DFT results

PET-MAD-S 1.6 (machine-learned potential) gives PbMg₂Ba (P4/mmm, tetragonal) an atomic volume of 32.0 A^3/atom.

rev-vdW-DF2 predicts that SnGe₃SSe₃ (Pm, monoclinic) (2 GPa) has a maximum first-shell Ge–neighbour separation r_max of 2.643 Å and a volumetric strain of -5.488 %.

PBE predicts that ordered PbGe₀.₅Sn₀.₅ (R3m, rhombohedral) (remark: without LO-TO splitting) has an ω_max(Γ) of 182 1/cm.

PET-OMAD-S+D3(BJ) (machine-learned potential) gives InGaAlSb3 (Cm) a heat of formation of -0.02 eV per atom.

PBE+D3(BJ) predicts that IrNiCl₆ (C2, monoclinic) (uniaxial ε_[100] = -4.5%, ε_⊥ = 0) has a calculated VBM–CBM gap of 0.00 eV.

PBEsol gives ZnPdZr₆ (Pm3̄, cubic) a heat of formation of -0.24 eV per atom.

HSE06 gives a 2D slab of ScGe₂SbSe₅ a calculated minimum vertical band gap of 0.965 eV.

PBEsol gives AuCuSb (P4/nmm) a D_calc of 11.52 g cm⁻³, a mean nearest-neighbour distance of 2.611 Å, a lattice parameter a of 4.210 Å, a c-axis lattice parameter of 6.219 Å and a Sb-site bond distance averaged over the first neighbor shell of 2.576 Å.

GLLB-SC predicts that delafossite TaCuN₂ (R3̄m, rhombohedral) (uniaxial strain ε = -3% along [11̄00]) has a calculated VBM–CBM gap of 1.49 eV. Measurements on unstrained TaCuN2 (R-3m) find an optical gap of 1.5 eV (powder, diffuse reflectance).

PBEsol predicts that SnSi₅ (P3m1, trigonal) (biaxially strained by -2.4% in the (0001) plane) has an E(ε) − E(0) of 13.57 meV/atom and an avg. in-plane stress (+ = tension) of -3.962 GPa.

PBEsol predicts that CuSbS2 (R-3m) (remark: without LO-TO splitting) has an ω_max(Γ) of 266 1/cm. Measurements on CuSbS2 (orthorhombic chalcostibite, Pnma) find a highest zone-centre phonon of 332 cm⁻¹ (film, Raman spectroscopy).

SevenNet-0 (machine-learned potential) gives ordered V₃Sn₀.₅Ge₀.₅ (Pm3̄, cubic) (biaxially strained by +1.5% in the (001) plane) an atomic volume of 14.6 A^3/atom.